| Formula | Case | Method | Result | measured |
|---|---|---|---|---|
| vacancy-ordered double perovskite Cs$_2$TeI$_6$ | element: Cs | PBEsol, harmonic | softest optical mode frequency at q = 0 in GGA-PBEsol (negative if unstable) 12 1/cm; ω$_{max}$(Γ) (PBEsol, no NAC) 161 1/cm; minimum phonon wavenumber over wave vectors that double the unit cell (DFT-PBEsol, negative when imaginary) 14 1/cm; most negative phonon frequency (PBEsol, 0 if no imaginary modes) 0 1/cm; maximum lattice vibrational frequency at the PBEsol level 179 1/cm; average phonon frequency (PBEsol) 61 1/cm | - |
| α-PbO2-type IrO$_2$ | - | DFT (r2SCAN) | cell volume per atom 10.5 Å3/atom | IrO2 (P42/mnm): volume = 10.68 Å³/atom (diffraction) |